Computed values

r²SCAN0 run on cubic Hf3N4, Pd substituting for Hf (Pd_Hf), Pd doping level: 16.7% (remark: doubtful) finished: calculated widest gap near the Fermi level = 1.551 eV; vs measured: undoped Hf3N4 (I-43d): band gap = 2.05 eV (soft X-ray absorption and emission spectroscopy)
HISS run on GaRh2SiY (P4/nmm) finished: density of states within about 0.4 eV of the Fermi level = 0.424 states/eV per atom
hybrid DFT (HSE06) run on AgAuCu2 (Pmmm), (110)-oriented surface, thickness t = 6.6 Å finished: work function = 4.68 eV
rVV10 run on Pt2Se8SnTi (P3m1), Sb substituting for Sn (Sb_Sn), 1-in-4 replacement finished: density of states within about 0.4 eV of the Fermi level = 0.338 states/eV per atom
HSE12s+SOC run on HfN2Ti2 (Immm) finished: calculated band gap = 0.00 eV
SevenNet-l3i5 (machine-learned potential) run on Ag4BaPd2 (I4/mmm) finished: volume = 20.8 Å³/atom
DFT (LDA) run on Ir5Sn7 (I4mm), Ru substituting for Ir (Ru_Ir) (9-fold site), 1-in-15 replacement (remark: doubtful: it includes the strain energy of another functional's geometry) finished: substitution energy = 0.29 eV
rVV10 run on Mo3S4Te4W (Cm) finished: calculated widest gap near the Fermi level = 0.445 eV, calculated gap between filled and empty levels = 0.445 eV
DFT-PBEsol run on Al8GaN10Sc (Cm) (remark: doubtful: it relaxed to a cell whose proportions differ from the given one's by over 8%) finished: energy of formation = -1.40 eV/atom
DFT (r2SCAN) run on SrGe3 (I4/mmm), Ga substituting for Ge (site 2 of 2), 1 in 24 finished: density of states within about 0.4 eV of the Fermi level = 0.377 states/eV per atom
DFT (LDA) run on GeSi7 (C2/m), neutral interstitial Si (Si_i), 48-atom host supercell, Ge-rich regime (remark: doubtful: it includes the strain energy of another functional's geometry) finished: defect formation energy = 3.21 eV
PET-MAD-S 1.6 (machine-learned potential) run on CCdN2 (R-3m) finished: volume = 13.2 Å³/atom; vs measured: volume = 13.10 Å³/atom (diffraction)
hybrid DFT (HSE06) run on AlN (F-43m) finished: calculated widest gap near the Fermi level = 4.555 eV, calculated gap between filled and empty levels = 4.555 eV; vs measured: band gap = 5.34 eV (zinc blende, indirect)
r²SCAN+rVV10 run on InGa3Se4 (Pmm2), I substituting for Se (site 2 of 4), 1 in 16 (remark: doubtful: it includes the strain energy of another functional's geometry) finished: substitution energy = 1.46 eV
DFT (r2SCAN) run on CaCuF5 (P-1), Na substituting for Ca (Na_Ca), 1-in-4 replacement (remark: not the ground state; doubtful: the cells may be in different spin or electronic states, so their differences needn't come from the stated change) finished: net spin moment of the cell = 3 μB
DFT (r2SCAN) run on BaO8Cl2 (Fddd), N substituting for O (2-fold site), 1 in 32 finished: lattice constant a = 7.290 Å, lattice constant b = 11.73 Å, lattice constant c = 14.41 Å, mean distance from the doped site to its nearest neighbour = 1.495 Å, change in volume per atom = 0.490 %